DFT results

SnGe2Si (Pmm2, no. 25); r²SCAN; near-Fermi-level density of states (DOS, window half-width ≈ 0.4 eV) 0.035 states/eV per atom; Γ-point frequency of the computational cell's topmost phonon branch 367.5 cm^-1
Hf2TaNb3C4 (C2, no. 5); r²SCAN; mean interatomic distance between niobium and its 4 nearest neighbouring atoms 2.189 Å; mean interatomic distance between tantalum and its 4 nearest neighbouring atoms 2.173 Å
IrAu3 (I4/mmm, no. 139); PET-MAD-S 1.6 (machine-learned potential); elastic constant C44 58.27 GPa; Hill-averaged Poisson ratio 0.400; polycrystalline P-wave velocity 3.430 km s⁻¹; vt (polycrystal) 1.402 km s⁻¹; elastic Debye temperature θD 185.4 K
Ba2InPO6 (Fm-3m, no. 225), +2.25% biaxial strain in the (001) plane; r²SCAN; min. optical phonon freq. at Γ (imag. as negative) 132.2 cm^-1
KAgZrF6 (P312, no. 149), at 10 GPa; HSE; volume 14.7 Å³ per atom
BeCd4Se2Te3 (Cm); HSE; computed energy band gap 1.49 eV
mercury selenide (HgSe) (Pnma, no. 62); DFT-LDA; volume 25.0 Å³ per atom [observed: HgSe (F-43m): volume 28.07 Å³/atom (diffraction)]
Mn2FePb (F-43m, no. 216); r2SCAN+rVV10 (remark: not the ground state); volume 16.1 Å³ per atom
CsRbMg3SiAs4 (P2, no. 3), +4.5% shear strain between [010] and [100]; HSE; computed direct gap Eg,dir 1.790 eV
TaAu2Ga (Cmmm, no. 65); MACE-MPA-0 (machine-learned potential); volume 17.1 Å³ per atom
TaAu (Pm-3m, no. 221), 1 + 1 superlattice; r²SCAN; volume 17.7 Å³ per atom
TaCo5 (Cmmm, no. 65); r2SCAN+rVV10; E_f -0.03 eV atom⁻¹
Cu2InGaO4 (C2/m, no. 12); GGA-PBEsol; computed energy band gap 0.48 eV
In4SbP3 (Pm-3m, no. 221); LAK; near-Fermi-level density of states (DOS, window half-width ≈ 0.2 eV) 0.564 states/eV per atom
KAlC2O6 (R-3, no. 148); r²SCAN; a 4.702 Å; lattice parameter c 17.84 Å; crystallographic density Dx 2.715 g/cm3; average nearest-neighbor distance 1.487 Å
BaSr3H4P4 (Imm2, no. 44); HSE; volume 23.3 Å³ per atom
AuInPd (F-43m, no. 216); HSE; computed energy band gap 0.00 eV
hexagonal tungsten disilicide, -1% uniaxial strain along [1-100]; r²SCAN; min. optical phonon freq. at Γ (imag. as negative) 161.4 cm^-1
BaSiN2 (Cmce); AM05 (remark: doubtful: it includes the strain energy of another functional's geometry); E_f -1.21 eV atom⁻¹
Sn3Pb5 (P-43m, no. 215); r²SCAN; computed energy band gap 0.00 eV
Al3P2As (I-4m2, no. 119), +0.5% biaxial strain in the (110) plane; HSE06@PBE; computed energy band gap 2.11 eV
PtGe3S4Se2Te2 (P1, no. 1); rVV10 (remark: without LO-TO splitting); top zone-centre optical mode 296 cm^-1
Cd3Se2Te (C222); r²SCAN; min. optical phonon freq. at Γ (imag. as negative) 37.31 cm^-1; Tr(κL)/3 at room temperature 4.226 W/(m K); Tr(κL)/3 at room temperature with zero isotopic mass variance 4.270 W/(m K)
Pb4SeS2Te (C2/m, no. 12); DFT-LDA; volume 26.9 Å³ per atom
Zn2SnGeP4 (I-4, no. 82), +1.2% shear strain between [100] and [001]; r²SCAN; static dielectric constant ε0 12.6
In3AlP2As2 (P3m1, no. 156), -4.5% uniaxial strain along [1-100]; GFN1-xTB (tight binding); volume 24.9 Å³ per atom
MgZnO2 (I41/amd), -1.6% uniaxial strain along [001]; WC; strain energy 1.535 meV/atom; uniaxial tensile stress (negative in compression) -3.313 GPa
TiV2TaC4 (Pmm2, no. 25); GGA-PBEsol; volume 9.6 Å³ per atom
orthorhombic nickel monosilicide (Pnma, no. 62), +2% biaxial strain in the (100) plane; MS-PBEl; computed energy band gap 0.00 eV [observed: unstrained NiSi (Pnma): band gap 0 eV (a metal, no gap)]
YAu3P (P4mm, no. 99); PET-OMat-S (machine-learned potential); elastic constant C44 8.36 GPa; Hill-averaged Poisson ratio 0.428; polycrystalline P-wave velocity 2.931 km s⁻¹; vt (polycrystal) 1.040 km s⁻¹; elastic Debye temperature θD 129.8 K
NbAsO5 (P4/n); r²SCAN; volume 12.6 Å³ per atom
Ti2ZnN (P63/mmc); HSE; near-Fermi-level density of states (DOS, window half-width ≈ 0.2 eV) 0.332 states/eV per atom